Compound, Symmetry, Case, observed, Theory, Remark, Result
WMoS3Se, C2/m, "sheet, 2 layers", -, r²SCAN+rVV10, -, electron affinity χ 4.4 eV
ZnTe, "P3̄m1, #164", "neutral Zn self-interstitial, supercell of 36 atoms, under zinc-rich conditions", -, rVV10, doubtful, formation enthalpy 1.1 eV
MgB₇, "C2/m, #12", "Pb atom occupying a B lattice site (site 2 of 5), 1 in every 56 substituted", "undoped MgB7 (Imma): band gap = 1.9 eV (single crystal, UV-vis spectroscopy)", DFT-LDA, -, computed largest spacing between adjacent energy levels near the Fermi level 1.082 eV; computed electronic gap between occupied and empty levels 0.000 eV
(101̄1)-oriented Ir₃Rh₃Pt surface, "R3̄, #148", film 11.2 angstroms in thickness, -, DFT (PBEsol), -, E_vac − EF 4.9 eV
SrNi₃Si₂, "P6₃/mmc, #194", "neutral Si vacancy defect, cell size N_atoms = 36", -, DFT (PBEsol), -, DOS near EF (about ±0.4 eV) 0.561 states/eV per atom
ordered ZnAs₁.₂₅P₀.₇₅, "P1, #1", -, -, r2SCAN meta-GGA, -, me* 0.51 m₀
FeTi₂Si₂, "C2/m, #12", -, -, SG4, "doubtful: the average over energy may be far from the value at the Fermi level itself, and can even change the other way", DOS near EF (about ±0.4 eV) 0.681 states/eV per atom
SrCu2O2, I41/amd, -, band gap = 3.3 eV, HSE06 hybrid DFT, -, computed VBM–CBM gap 3.3 eV
Zr₆C₅O, "C2/m, #12", -, -, DFT (PBEsol), -, compression modulus 233 GPa
HfNbTi₂O₈, "Cmmm, #65", -, -, SevenNet-l3i5 (machine-learned potential), -, average volume per atom 12 Å^3/atom
(010)-oriented Cd₅ZnO₆ surface, "C2/m, #12", film 4.9 angstroms in thickness, -, DFT (PBEsol), doubtful, E_vac − EF 4.7 eV
ScPtGa, "P6̄2m, #189", -, -, PET-OMat-S (machine-learned potential), -, compression modulus 119 GPa
Sc2GaAl2N5, R-3m, "Sn substituting for Ga, 1 in 4", -, AM05, doubtful: it includes the strain energy of another functional's geometry, substitutional energy 2.1 eV
Mo₄Al₃, "I4/mmm, #139", -, -, r²SCAN+rVV10, -, DOS near EF (about ±0.4 eV) 0.492 states/eV per atom
NbMo2Al8, C2/m, -, -, r2SCAN meta-GGA, -, average volume per atom 15 Å^3/atom
Pd₂Si, "P31m, #157", "Co atom occupying a Si lattice site (site 2 of 2), 1 in every 9 substituted", -, vdW-DF, -, DOS near EF (about ±0.4 eV) 0.382 states/eV per atom; spin polarization ratio near the Fermi energy -23.51 %; total spin magnetic moment of the cell 2.698 μB; largest single-site spin moment (m_max) 1.921 μB